DFT results

GeSi2 [I-4m2] was studied in PBE, where its cell volume per atom equals 22 Å³/atom.
SnWS4 [Imma] was studied in PBEsol, where its cell volume per atom equals 22 Å³/atom.
Ge2Si [C2/m] was studied in PET-OMat-S (machine-learned potential), where its cell volume per atom equals 23 Å³/atom.
Within PBEsol, hexagonal lanthanum chloride is found to have a cell volume per atom of 26 Å³/atom.
AlPO4 [P21] was studied in PBEsol, where its cell volume per atom equals 16 Å³/atom. In the lab, AlPO4 (P3121) shows a volume of 12.86 Å³/atom (diffraction).
Within PET-OMAD-S (machine-learned potential), Sc3LaGe4Si4 [C222] is found to have a cell volume per atom of 19 Å³/atom.
Within PET-MAD-S 1.6 (machine-learned potential), SnGe2 [P-3m1] is found to have a cell volume per atom of 27 Å³/atom.
Within PBEsol, V2NbTaO10 [P1] is found to have a cell volume per atom of 13 Å³/atom.
arsenic triselenide [P21/c] was studied in PBE+D3(BJ), where its cell volume per atom equals 24 Å³/atom. As measured, it has a volume of 25.62 Å³/atom (diffraction).
Ge7Si3 [Imm2] was studied in PET-OMat-S (machine-learned potential), where its cell volume per atom equals 23 Å³/atom.
ordered Sc0.5Ga0.5N [R-3m] was studied in LDA, where its cell volume per atom equals 10 Å³/atom.
Within PET-MAD-S 1.6+D3(BJ) (machine-learned potential), antifluorite rubidium sulfide is found to have a cell volume per atom of 38 Å³/atom. Experimentally, Rb2S (Fm-3m) has a volume of 37.31 Å³/atom (diffraction).